[HSE06] orthorhombic RbGaH2 (Pnma): computed bandgap energy = 1.85 eV
[r²SCAN] orthorhombic Y3Rh2Si3 (Cmcm): density = 6.04 g cm⁻³, signed distance to the hull of all other phases (positive above) = 5 meV per atom, crystal binding energy relative to isolated atoms = 5.71 eV/atom, density of states at the Fermi level = 0.47 per eV per atom
[PBE] Ca3Sb (P63/mmc): net spin moment = 0.00 μ_B/atom
[PBE] orthorhombic YV2B6 (Immm): atomic volume = 9.6 Å³ per atom
[r2SCAN+D4] trigonal (SCl3)(SO3Cl) (P-3): atomic volume = 24.5 Å³ per atom
[r2SCAN+rVV10] monoclinic Cs2Cd3SnAs4 (Cm): formation energy from the elements = -0.43 eV/atom
[HSE06] rhombohedral NaAl(CO3)2 (R32): net spin moment = 0.00 μ_B/atom
[PBE0] triclinic Ba4Mg3(CO3)6(C2O4) (P-1): density = 3.82 g cm⁻³, signed distance to the hull of all other phases (positive above) = 31 meV per atom
[r²SCAN] tetragonal Lu12Mg3Ni2 (I4/mmm): density = 8.77 g cm⁻³, signed distance to the hull of all other phases (positive above) = 40 meV per atom, crystal binding energy relative to isolated atoms = 4.00 eV/atom, density of states at the Fermi level = 0.78 per eV per atom
[r2SCAN+rVV10] trigonal La6PdI10 (P-3m1) (remark: the magnetic order is undecided): maximum local moment m_max = 0.37 μB, magnetisation μ0M = 0.00 T, modulus of the electron spin polarization P(EF) = 0.0 %, energy by which FM order is favored over the best competing order = -1 meV per magnetic atom
[r2SCAN+rVV10] orthorhombic SnTe (Pnma): formation energy from the elements = -0.27 eV/atom; vs experimental value: SnTe (Fm-3m): formation enthalpy -59.4 kJ/mol
[PBE+U] cubic NiCoO2 (Fd-3m) (remark: the magnetic order is undecided): maximum local moment m_max = 2.55 μB, magnetisation μ0M = 0.00 T, energy by which FM order is favored over the best competing order = -83 meV per magnetic atom
[HSE06] LuAcS3 (Pnma): computed bandgap energy = 1.51 eV
[r²SCAN] rhombohedral Cs2BaPbF6 (R3): density = 5.13 g cm⁻³, crystal binding energy relative to isolated atoms = 4.29 eV/atom
[HSE06] CsRb2TaS4 (P213): atomic volume = 34.6 Å³ per atom
[r²SCAN] orthorhombic YMnGa (Amm2): net spin moment = 0.33 μ_B/atom
[scattering in proportion to the density of states in r2SCAN with spin-orbit coupling] beta-Ag2Te (P21/c), temperature: 300, doping: 20: thermopower at room temperature for electron doping of 10²⁰ cm⁻³ in the DOS scattering model = -36 μV K⁻¹, Seebeck coefficient at room temperature and a hole concentration of 10²⁰ cm⁻³ (scattering rate proportional to the DOS) = 20 μV K⁻¹
[r2SCAN+rVV10] rhombohedral CrSiTe3 (R-3): net spin moment = 0.60 μ_B/atom; vs experimental value: saturation moment per atom 0.6 μB (layered van der Waals honeycomb, single crystal, 2 K, isothermal magnetization)
[r²SCAN] Cs2Rh2F13 (P-1): atomic volume = 17.0 Å³ per atom
[r2SCAN+rVV10] rhombohedral Bi3InSe6 (R3m): density = 7.18 g cm⁻³, signed distance to the hull of all other phases (positive above) = 4 meV per atom, crystal binding energy relative to isolated atoms = 3.14 eV/atom
[HSE06] tetragonal CsTlF4 (I4/mcm): computed bandgap energy = 4.09 eV
[r²SCAN] tetragonal Li2MnTeSe (P4_2mc): net spin moment = 0.00 μ_B/atom
[r²SCAN] tetragonal RbNaO (P4/nmm): density = 3.88 g cm⁻³, signed distance to the hull of all other phases (positive above) = -6 meV per atom, crystal binding energy relative to isolated atoms = 2.77 eV/atom
[r2SCAN+rVV10] tetragonal LiFeCl4 (P-42c): net spin moment = 0.00 μ_B/atom
[r2SCAN+U] tetragonal K2NiPdF6 (P4/mmm): atomic volume = 14.2 Å³ per atom
[r²SCAN] hexagonal Sc3OsAl3Si2 (P-62m): formation energy from the elements = -0.79 eV/atom
[HSE06] orthorhombic Li6MgMoO6F2 (Immm): computed Eg^dir = 3.80 eV
[HSE06] cubic Be(CN)2 (P-43m): computed bandgap energy = 7.83 eV
[r²SCAN] hexagonal HfMoP (P-62m): K0 = 216 GPa
[r²SCAN] orthorhombic CeIrGe (Pnma): density = 11.39 g cm⁻³, crystal binding energy relative to isolated atoms = 5.93 eV/atom, density of states at the Fermi level = 1.29 per eV per atom
[PBE] La3Mn2Ta2O12 (P1): net spin moment = 0.01 μ_B/atom
[r²SCAN] cubic Cs2YInF6 (Fm-3m): net spin moment = 0.00 μ_B/atom